[SevenNet-0+D3(BJ) (machine-learned potential)] Bi2In2Se5 (P-3m1): lowest zone-center optical phonon frequency (negative if imaginary) = 23.99 1/cm
[DFT (PBEsol)] Al2STe2 (Imm2): n∞ (orientational average) = 2.661
[rVV10] MoN2F4 (P-1), under 1 GPa pressure: volume = 15.1 Å³ per atom
[HSE06 hybrid DFT] Hf6N2O (P-31m), on the lattice of Ti6N2O: density of electronic states g(E) within roughly 0.2 eV on either side of the Fermi level = 0.449 states/eV per atom
[HSE06 hybrid DFT] CdPb3STe3 (R3m): theoretical Eg^dir = 1.151 eV
[r2SCAN meta-GGA] Al5PSb4 (I-4), +1.2% isotropic strain within the (001) plane: lattice constant a = 9.649 Å, cell parameter along the c axis = 5.966 Å, ρ_calc = 3.904 g/cm³, ⟨dNN⟩ = 2.542 Å, minimum distance from Al to its nearest neighbors = 2.415 Å, longest Al–neighbour distance in the first coordination sphere = 2.689 Å
[mBJ] RbN3 (R-3m) (remark: doubtful): CBM effective mass = 1.44 m_e
[r²SCAN+rVV10] Nb2ZrTe6 (P-31m): density of electronic states g(E) within roughly 0.2 eV on either side of the Fermi level = 0.600 states/eV per atom, polycrystalline shear modulus in the Voigt-Reuss-Hill approximation = 23.95 GPa, isotropic Young's modulus in the Voigt–Reuss–Hill (VRH) scheme = 58.02 GPa, single-crystal elastic constant C11 = 96.21 GPa, single-crystal elastic constant C12 = 23.01 GPa, single-crystal elastic constant C13 = 13.05 GPa
[DFT (PBEsol)] CsO3Cl (R3m): single-crystal elastic constant C33 = 17.95 GPa, single-crystal elastic constant C44 = 8.52 GPa, ν (Hill average) = 0.273, longitudinal wave velocity of the polycrystalline aggregate = 2.724 km/s, polycrystalline transverse sound velocity = 1.523 km/s, elastic-constant Debye temperature TD = 188.3 K
[rVV10] PbSnGe2Te6 (P312): bulk modulus B0 = 27 GPa
[mBJ] baddeleyite-type HfO2: theoretical Eg^dir = 5.779 eV; vs experiment: smallest direct gap 5.61 eV (monoclinic, powder, 300 K, diffuse reflectance)
[r2SCAN meta-GGA] cinnabar (HgS) (P3221): static εr = 13.3; vs experiment: static permittivity 20 (cinnabar, at 1 MHz)